Compound	Symmetry	Functional	R2SCAN gap without the coupling [eV]	observed
MgTe	R3m	r²SCAN	3.19	MgTe (F-43m): band gap 3.5 eV (quoted in the Experimental column of Table 1)